DFT results

Within PBE+U, Sr3LaMn2O8 [Amm2] is found to have a maximum spin magnetic moment on a single atom of 3.590 μ_B.
Within DFT (LDA), AgCrF6Rb2 [Fm-3m] is found to have a maximum spin magnetic moment on a single atom of 2.989 μ_B.
F3Mn3O4P [R3] was studied in DFT (r2SCAN), where its maximum spin magnetic moment on a single atom equals 4.560 μ_B.
Measurements on La2NiO6Ti (P21/c) find an ordered moment of 2.05 μB (for Ni, 1.5 K, neutron powder diffraction). La2NiO6Ti [Fm-3m] was studied in DFT-PBE (remark: not the ground state), where its maximum spin magnetic moment on a single atom equals 1.519 μ_B.
K2N6NiO12Sr [Fm-3] (at 4.5 gigapascals) was studied in B3LYP, where its maximum spin magnetic moment on a single atom equals 1.500 μ_B.
Within PBE+U, CoTeO3 [Pnma] is found to have a maximum spin magnetic moment on a single atom of 2.730 μ_B.
Cu2NNi2 [P4/mmm] was studied in DFT (r2SCAN), where its maximum spin magnetic moment on a single atom equals 0.562 μ_B.
Within DFT-PBE, Fe2Co4InSb [R-3m] (+6.75% shear strain between [11-20] and [1-100]) is found to have a maximum spin magnetic moment on a single atom of 2.911 μ_B, an E_strain of 12.57 meV/atom and a stress in shear of 4.409 GPa.